Computed values

1. LiSbS2 (P21/m): DFT-PBE (remark: doubtful) shear modulus (Hill average) 16.88 GPa, Young's modulus (Hill average) 41.25 GPa, Poisson's ratio (Hill average) 0.222, longitudinal speed of sound in a polycrystal 3.597 km/s, transverse speed of sound in a polycrystal 2.151 km/s, elastic Debye temperature 253.1 K
2. ordered Hf0.25Zr0.75O2 (Immm): DFT (r2SCAN) formation energy -3.70 eV per atom
3. rock-salt LiBr (Fm-3m), neutral Li vacancy, 54-atom cell, Li-rich: SevenNet-0 (machine-learned potential) formation energy 2.48 eV
4. Pb4SnS2Te3 (C2/m), neutral sulfur-on-lead antisite (next to 6 Te), cell size N_atoms = 30: HSE06@PBE calculated widest gap near the Fermi level 0.516 eV, calculated gap between filled and empty levels 0.516 eV
5. Co (Fm-3m), (111) slab, t_film = 12.2 Å: DFT-PBE magnetic moment 1.67 μB per atom
6. L10 FeNi (P4/mmm), (110) slab, t_film = 8.7 Å: DFT-PBEsol magnetic moment 1.70 μB per atom
7. 2H-WS2 (P63/mmc), sheet, 1 layer: DFT (LDA) electron affinity 3.95 eV; vs expt.: WS2 (R3m): electron affinity 3.62 eV (film, 1 layer, inverse photoemission with UPS)
8. AgY (Pm-3m), (110) slab, t_film = 15.2 Å: DFT-PBEsol work function 3.39 eV
9. fluorite-type PtGa2 (Fm-3m): DFT-PBEsol lattice constant a 5.918 Å, density 10.72 g/cm³, mean distance to the nearest neighbour 2.563 Å, mean distance from Ga to its 4 nearest neighbours 2.563 Å; vs expt.: a = 5.91 Å (C1 (fluorite or antifluorite type))
10. Ga2AlAs3 (I-4m2): HSEsol (remark: doubtful: the result may owe much to the strain of another method's geometry) calculated smallest direct gap 1.327 eV
11. BiInSe3 (R3m), atomically thin sheet, 2-layer stack: DFT (LDA) hole mass (harmonic mean over directions) 0.452 m_e
12. Mo3VS8 (Pmm2): PBE+D3(BJ) formation energy -1.00 eV per atom
13. Pb3S2Se (P-1), neutral sulfur vacancy (site 1 of 3), cell size N_atoms = 36: DFT (r2SCAN) mean outward shift of the defect site's first shell of neighbours -0.060 Å, largest shift of a host atom 0.119 Å
14. ordered Ga0.6Al0.4P (Cm): DFT-PBE (remark: doubtful: it includes the strain energy of another functional's geometry) formation energy -0.47 eV per atom
15. SiSSe (P1): revPBE (remark: doubtful: it includes the strain energy of another functional's geometry) formation energy -0.45 eV per atom
16. CrTaO4 (I41md), (110) slab, t_film = 7.0 Å: r²SCAN+rVV10 largest spin moment on one atom 2.395 μB